Simulation summary

## Na3FeO3 in Cc, transition: Curie
HSE06 fit to orders results
mean-field Curie temperature from HSE06 energy mapping: 482 K
Curie-Weiss temperature from HSE06 energy mapping: -482 K
magnon bandwidth from HSE06 energy mapping: 50 meV

## K2Cu(CO3)2 in Fdd2, transition: Curie
HSE06 fit to orders results
mean-field Curie temperature from HSE06 energy mapping: 7 K
Curie-Weiss temperature from HSE06 energy mapping: 7 K
magnon bandwidth from HSE06 energy mapping: 8 meV
D_sw (HSE06 energy mapping): 13 meV Å²

## CaMn2SnO6 in R3, transition: Curie
HSE06 fit to orders results
mean-field Curie temperature from HSE06 energy mapping: 235 K
Curie-Weiss temperature from HSE06 energy mapping: 208 K
magnon bandwidth from HSE06 energy mapping: 65 meV
D_sw (HSE06 energy mapping): 63 meV Å²

## pyrochlore Lu2V2O7, transition: Curie
HSE06 fit to orders results
mean-field Curie temperature from HSE06 energy mapping: 55 K
Curie-Weiss temperature from HSE06 energy mapping: 55 K
magnon bandwidth from HSE06 energy mapping: 38 meV
D_sw (HSE06 energy mapping): 57 meV Å²
measured: Curie-Weiss temperature 97.4 K (from the high-temperature magnetic susceptibility, on a powder)